Simulation summary

CsCl-type OsTi by optB86b-vdW -> formation energy -0.72 eV per atom
cubic La₂O₃ by PBE -> formation energy -3.42 eV per atom [experiment: La2O3 (hexagonal, P-3m1): formation enthalpy -3.718 eV/atom (298.15 K)]
MgBr2 (P-3m1) by rev-vdW-DF2 -> formation energy -1.54 eV per atom [experiment: formation enthalpy -524.2 kJ/mol, or -1.811 eV/atom (powder, 298 K, solution calorimetry)]
cubic KO₃Ta by r²SCAN -> formation energy -2.94 eV per atom [experiment: formation enthalpy -1408 kJ/mol (perovskite, powder, calorimetry)]
Y-Ga compound YGa₂ (P6/mmm) by LDA -> formation energy -0.75 eV per atom [experiment: formation enthalpy -204 kJ/mol (give or take 0.024, by direct synthesis calorimetry)]
jeppeite (K₂O₁₃Ti₆) by HSE06 -> formation energy -3.07 eV per atom
ClOTi (Pmmn) by vdW-DF2 -> formation energy -2.61 eV per atom [experiment: formation enthalpy -180 kcal/mol (298 K)]
orthorhombic GeS by r2SCAN-L -> formation energy -0.28 eV per atom [experiment: formation enthalpy -69 kJ/mol (298 K)]
thorium silicide ThSi₂ (P6/mmm) by optB88-vdW -> formation energy -0.54 eV per atom [experiment: formation enthalpy -174.1 kJ/mol (hexagonal, 298 K)]
Ta2AlC MAX phase (P63/mmc) by vdW-DF2 -> formation energy -0.42 eV per atom
rhenium carbide Re₂C (P6₃/mmc) by revPBE -> formation energy -0.03 eV per atom
iseite (Mn₂Mo₃O₈) by BEEF-vdW -> formation energy -1.84 eV per atom
Ba₃NiO₉Sb₂ (P6₃mc) by r2SCAN+rVV10 -> formation energy -2.34 eV per atom
yttrium gallium garnet (Ga₅O₁₂Y₃) by PBE+D3 -> formation energy -2.62 eV per atom
SSeZr (P3m1) by vdW-DF-cx -> formation energy -1.49 eV per atom
CsCl-type GdRh by optB88-vdW -> formation energy -0.84 eV per atom [experiment: formation enthalpy -144.8 kJ/mol, or -0.7504 eV/atom (powder, direct synthesis calorimetry)]
delafossite CuFeO₂ by r2SCAN+D3 -> formation energy -1.20 eV per atom [experiment: formation enthalpy -122.5 kcal/mol (298 K)]
phenacite (Be₂O₄Si) by r2SCAN+D3 -> formation energy -3.03 eV per atom [experiment: formation enthalpy -2117 kJ/mol (298 K)]
zabuyelite (CLi₂O₃) (C2/c) by BEEF-vdW -> formation energy -1.95 eV per atom [experiment: formation enthalpy -1215.9 kJ/mol, or -2.1003 eV/atom (298 K)]
NaP₂S₆Sm (P2₁/c) by BLYP -> formation energy -0.92 eV per atom
Lu5Sn3 (P63/mcm) by AM05 -> formation energy -0.70 eV per atom
CdCs₂Ge₃Se₈ (P2₁2₁2₁) by rVV10 -> formation energy -0.61 eV per atom
indium selenide In₄Se₃ (Pnnm) by vdW-DF3-opt2 -> formation energy -0.42 eV per atom
FeGe₃K₂Se₈ (P2₁) by LDA -> formation energy -0.46 eV per atom